Simulation summary

r2SCAN meta-GGA run on Ti2CrMn2Fe (C2/m) (remark: doubtful) finished: density ρ = 6.426 g/cc, mean NN distance = 2.513 Å, unit-cell edge length a = 8.151 Å, lattice parameter b = 5.004 Å, unit-cell parameter c = 4.758 Å, β (conventional cell) = 123.4 deg
r2SCAN meta-GGA run on Au4Se4IBr3 (P1) finished: density ρ = 6.811 g/cc, mean NN distance = 2.451 Å, unit-cell edge length a = 6.139 Å, lattice parameter b = 7.632 Å, unit-cell parameter c = 8.083 Å, first-shell ⟨d⟩ at the I site = 2.623 Å
r2SCAN meta-GGA run on LaAu2Ga2 (I4/mmm) finished: density ρ = 10.69 g/cc, mean NN distance = 2.719 Å, unit-cell edge length a = 4.530 Å, unit-cell parameter c = 10.18 Å, mean Au-site bond distance (CN = 4) = 2.614 Å
rVV10 run on MoPbO2 (C2/m) finished: density ρ = 8.500 g/cc, mean NN distance = 2.243 Å, unit-cell edge length a = 5.467 Å, lattice parameter b = 3.351 Å, unit-cell parameter c = 7.328 Å, β (conventional cell) = 102.7 deg
GGA-PBEsol run on PbCd5Te2S4 (P1) finished: density ρ = 5.551 g/cc, mean NN distance = 2.586 Å, unit-cell edge length a = 7.285 Å, lattice parameter b = 7.561 Å, unit-cell parameter c = 8.126 Å, average distance from S to its 4 nearest neighbors = 2.586 Å
r2SCAN meta-GGA run on Ag4H3F (I4/mmm) finished: density ρ = 7.722 g/cc, mean NN distance = 1.932 Å, unit-cell edge length a = 4.930 Å, unit-cell parameter c = 8.025 Å, mean Ag-site bond distance (CN = 6) = 2.318 Å
GGA-PBEsol run on Ti2RhPtPb2 (P-6m2) finished: density ρ = 12.61 g/cc, mean NN distance = 2.704 Å, unit-cell edge length a = 4.636 Å, unit-cell parameter c = 5.718 Å, mean Pb-site bond distance (CN = 11) = 2.905 Å
r2SCAN meta-GGA run on AlPtS2 (R-3m) finished: density ρ = 6.654 g/cc, mean NN distance = 2.289 Å, unit-cell edge length a = 3.391 Å, unit-cell parameter c = 21.52 Å, mean Pt-site bond distance (CN = 2) = 2.264 Å
GGA-PBEsol run on EuTi2Ir2 (I4/mmm) finished: density ρ = 10.94 g/cc, mean NN distance = 2.673 Å, unit-cell edge length a = 4.214 Å, unit-cell parameter c = 10.80 Å, mean Eu-site bond distance (CN = 16) = 3.340 Å
r2SCAN meta-GGA run on GaGeP (P3m1) finished: density ρ = 4.539 g/cc, mean NN distance = 2.368 Å, unit-cell edge length a = 3.908 Å, unit-cell parameter c = 9.586 Å, mean Ga-site bond distance (CN = 4) = 2.393 Å
HSE06 hybrid DFT run on Fr4BiAsP4 (Fmm2) finished: density ρ = 5.114 g/cc, mean NN distance = 2.857 Å, unit-cell edge length a = 10.13 Å, lattice parameter b = 10.62 Å, unit-cell parameter c = 15.70 Å, average distance from As to its 2 nearest neighbors = 2.267 Å
GGA-PBEsol run on MgP (P-6m2) finished: density ρ = 2.501 g/cc, mean NN distance = 2.633 Å, unit-cell edge length a = 4.002 Å, unit-cell parameter c = 5.293 Å, mean Mg-site bond distance (CN = 6) = 2.663 Å
r2SCAN meta-GGA run on α-PbO2-type calcium chloride finished: density ρ = 2.210 g/cc, mean NN distance = 2.735 Å, unit-cell edge length a = 6.285 Å, lattice parameter b = 7.658 Å, unit-cell parameter c = 6.929 Å, shortest Ca–X distance (X any atom) = 2.735 Å [experimental value: a = 6.268, b = 7.619, c = 6.923 Å (cell quoted from ICSD 56769, on the paper's own axes); CaCl2 (Pnnm): density = 2.15 g/cm³ (given as specific gravity)]
HSE06 hybrid DFT run on Ag2InAlS2Se2 (P1) finished: density ρ = 4.869 g/cc, mean NN distance = 2.401 Å, unit-cell edge length a = 5.960 Å, lattice parameter b = 5.961 Å, unit-cell parameter c = 6.929 Å, mean Ag-site bond distance (CN = 4) = 2.630 Å
HSE06 hybrid DFT run on cubic perovskite calcium titanate finished: density ρ = 3.978 g/cc, mean NN distance = 2.080 Å, unit-cell edge length a = 3.843 Å, mean Ti-site bond distance (CN = 6) = 1.921 Å [experimental value: a = 3.81 Å (E2_1 (perovskite type), listed as cubic, diffraction); CaTiO3 (Pnma): density = 4 g/cm³]
r2SCAN meta-GGA run on In2Ga3As4Bi (I-4m2) finished: density ρ = 5.902 g/cc, mean NN distance = 2.559 Å, unit-cell edge length a = 4.203 Å, unit-cell parameter c = 30.18 Å, mean Bi-site bond distance (CN = 4) = 2.829 Å